PET-OMat-S+D3(BJ) (machine-learned potential) predicts that CsYCdTe3 (Cmcm) has a volume of 36.4 Å³/atom.

r2SCAN gives Cd3S2Se (Cmc21) a volume of 26.6 Å³/atom.

PET-OMat-S (machine-learned potential) predicts that CNbTa (P3m1) has a volume of 14.1 Å³/atom.

MACE-MPA-0 (machine-learned potential) gives GeSi2O6 (C2) a volume of 13.6 Å³/atom.

PBEsol predicts that BiLiNaO6V (R3) has a volume of 11.9 Å³/atom.

vdW-DF gives AlInO3 (Imma) a volume of 10.7 Å³/atom.

PET-OMat-S (machine-learned potential) predicts that Al2BGa3N6 (P3m1) has a volume of 10.3 Å³/atom.

PBE gives corundum-type In2O3 (R-3c) a volume of 13.3 Å³/atom. As measured, it has a volume of 12.61 Å³/atom (diffraction).

PBEsol predicts that fergusonite NbO4Y (C2/c) has a volume of 12.1 Å³/atom. In the lab, it shows a volume of 12.36 Å³/atom (diffraction).

PBE+D3(BJ) gives Bi2SSb2Se3Te2 (Pm) a volume of 28.4 Å³/atom.

PET-OMat-S (machine-learned potential) predicts that Au2P2Pb (Cmcm) has a volume of 21.7 Å³/atom. When Au2P2Pb (Cmcm) is measured, the volume is 20.64 Å³/atom (diffraction).

MACE-MPA-0 (machine-learned potential) gives LuO7Sc2Ta (C2221) a volume of 12.0 Å³/atom.